Simulation summary

[mBJ] InAlPAs (space group Pm), neutral Al interstitial, 24-atom cell: calculated widest gap near the Fermi level = 0.248 eV, calculated gap between filled and empty levels = 0.000 eV
[HSE] lanthanum yttriate (space group P3m1, No. 156), neutral Y-site vacancy (VY), 30-atom supercell: calculated widest gap near the Fermi level = 3.957 eV, calculated gap between filled and empty levels = 1.468 eV, net spin moment of the cell = 3 μB, largest spin moment on one atom = 0.668 μB
[r²SCAN+D3(BJ)] ZrNBr (space group Pmmn), neutral N vacancy, 24-atom cell: calculated widest gap near the Fermi level = 1.509 eV, calculated gap between filled and empty levels = 0.000 eV
[HSE] Al3BGa2N6 (space group P31m, No. 157), neutral O interstitial (O_{i}), 36-atom supercell: calculated widest gap near the Fermi level = 4.327 eV, calculated gap between filled and empty levels = 4.327 eV
[BLYP] palladium(IV) fluoride (space group I41md, No. 109), Co substitutional on Pd (CoPd), substituted fraction x = 1/6: calculated widest gap near the Fermi level = 0.337 eV, calculated gap between filled and empty levels = 0.000 eV
[r²SCAN] rock salt magnesium selenide (space group Fm-3m, No. 225): calculated widest gap near the Fermi level = 2.446 eV, calculated gap between filled and empty levels = 2.446 eV; vs experiment: MgSe (zincblende, F-43m): band gap 4.0 eV
[HSE06@PBE] Al5N6Y (space group P3m1, No. 156): calculated widest gap near the Fermi level = 3.726 eV, calculated gap between filled and empty levels = 3.726 eV
[HSE06@PBE] BaCl2F2Mg (space group Cm, No. 8): calculated widest gap near the Fermi level = 6.621 eV, calculated gap between filled and empty levels = 6.621 eV
[HSE06@PBE] ordered CdS0.25Se0.75 (space group P3m1, No. 156), neutral S-site vacancy (VS), 32-atom supercell: calculated widest gap near the Fermi level = 1.838 eV, calculated gap between filled and empty levels = 1.838 eV
[PBE0+D3(BJ)] titanium(IV) oxide (space group Imma, No. 74), ε_biaxial = +3%, strain plane (100): calculated widest gap near the Fermi level = 4.492 eV, calculated gap between filled and empty levels = 4.492 eV; vs experiment: unstrained TiO2 (phase not stated): band gap 3.05 eV (at T above 800 K)
[r²SCAN+D3(BJ)] CaC2-type barium dioxide: calculated widest gap near the Fermi level = 2.692 eV, calculated gap between filled and empty levels = 2.692 eV
[r²SCAN+rVV10] ordered In0.5Al0.5Sb (space group R3m, No. 160), neutral Sb-on-Al antisite (SbAl), 28-atom supercell: calculated widest gap near the Fermi level = 0.495 eV, calculated gap between filled and empty levels = 0.495 eV
[B3LYP] muriate of potash: calculated widest gap near the Fermi level = 6.674 eV, calculated gap between filled and empty levels = 6.674 eV; vs experiment: band gap 8.7 eV
[HSE] AgNaSe (space group P4/nmm, No. 129): calculated widest gap near the Fermi level = 1.052 eV, calculated gap between filled and empty levels = 1.052 eV
[LAK] 4H-carborundum: calculated widest gap near the Fermi level = 3.056 eV, calculated gap between filled and empty levels = 3.056 eV; vs experiment: band gap 3.26 eV (4H polytype)
[PBE0] Mg2O3Zn (space group P-3m1, No. 164), neutral Zn-site vacancy (VZn), +3% equibiaxial strain in (0001) ∥ cubic {111}, supercell size: 24 atoms: calculated widest gap near the Fermi level = 4.031 eV, calculated gap between filled and empty levels = 0.000 eV, net spin moment of the cell = 2 μB, largest spin moment on one atom = 0.218 μB
[GGA-PBEsol] AlGa2In2P5 (space group Cm, No. 8), neutral P-site vacancy (VP) (next to 2 Ga and 2 In), 30-atom supercell: calculated widest gap near the Fermi level = 0.947 eV, calculated gap between filled and empty levels = 0.000 eV
[GGA-PBE] Zn2SeTe (space group P3m1), neutral Zn vacancy (next to 4 Se), 32-atom cell: calculated widest gap near the Fermi level = 0.963 eV, calculated gap between filled and empty levels = 0.000 eV; vs experiment: undoped ZnSe0.5Te0.5 (alloy, F-43m): band gap 2.3 eV
[PBE0@PBE] rock salt zinc monoxide, neutral O-site vacancy (VO), 32-atom supercell: calculated widest gap near the Fermi level = 2.864 eV, calculated gap between filled and empty levels = 2.864 eV; vs experiment: undoped ZnO (P63mc): band gap 3.34 eV
[PBE0@PBE] AlBP2, Si substitutional on Al (SiAl) in a sheet, substituted fraction x = 1/8: calculated widest gap near the Fermi level = 1.901 eV, calculated gap between filled and empty levels = 1.047 eV, net spin moment of the cell = 1 μB, largest spin moment on one atom = 0.120 μB
[PBE+D3] CdHgTe3Zn (space group P3m1, No. 156), Bi substitutional on Hg (BiHg), ε_biaxial = -2.4%, strain plane (0001) in the ordered-cell basis, doping level 1/4: calculated widest gap near the Fermi level = 0.369 eV, calculated gap between filled and empty levels = 0.000 eV
[HSE] Cd9Se8Te (space group R3m, No. 160), pair in the far arrangement: calculated widest gap near the Fermi level = 1.571 eV, calculated gap between filled and empty levels = 1.571 eV
[WC] SnSiO4 (space group Cmmm), F substituting for O (next to 1 Si), under +0.8% of biaxial strain in the (001) plane ({001} on the underlying tetragonal axes), 25% F: calculated widest gap near the Fermi level = 0.806 eV, calculated gap between filled and empty levels = 0.000 eV
[GGA-PBE] O8ScSi2Ta (space group I-4m2, No. 119), neutral O-site vacancy (VO) (site 2 of 2), 36-atom supercell: calculated widest gap near the Fermi level = 1.862 eV, calculated gap between filled and empty levels = 1.862 eV
[r²SCAN] GaVC2 (space group Cm): calculated widest gap near the Fermi level = 0.353 eV, calculated gap between filled and empty levels = 0.353 eV
[revTPSS] ordered Sb2Se1.5Te1.5, two-dimensional structure: calculated widest gap near the Fermi level = 0.292 eV, calculated gap between filled and empty levels = 0.292 eV
[PBEsol+D3(BJ)] Al4S2SeTe (space group P3m1, No. 156), neutral S-on-Te antisite (STe), 72-atom supercell: calculated widest gap near the Fermi level = 0.739 eV, calculated gap between filled and empty levels = 0.739 eV
[HSE06@PBE] ordered GaSe0.75S0.25 (space group P3m1, No. 156): calculated widest gap near the Fermi level = 1.728 eV, calculated gap between filled and empty levels = 1.728 eV
[GGA-PBEsol] ordered Ge0.5Si2.5N4 (space group Pm, No. 6), neutral N-site vacancy (VN) (site 2 of 8), 28-atom supercell: calculated widest gap near the Fermi level = 1.469 eV, calculated gap between filled and empty levels = 0.000 eV
[HSE] cristobalite-type BPO4 (space group I-4), V substituting for P, 1 in 5: calculated widest gap near the Fermi level = 5.078 eV, calculated gap between filled and empty levels = 5.078 eV
[MS2] caesium hexafluoroplatinate(IV) (space group Fm-3m, No. 225), O substitutional on F (OF), 16.7% O doping: calculated widest gap near the Fermi level = 1.812 eV, calculated gap between filled and empty levels = 0.000 eV
[r²SCAN+rVV10] In3N6Sc2Y (space group Cm, No. 8): calculated widest gap near the Fermi level = 1.866 eV, calculated gap between filled and empty levels = 1.866 eV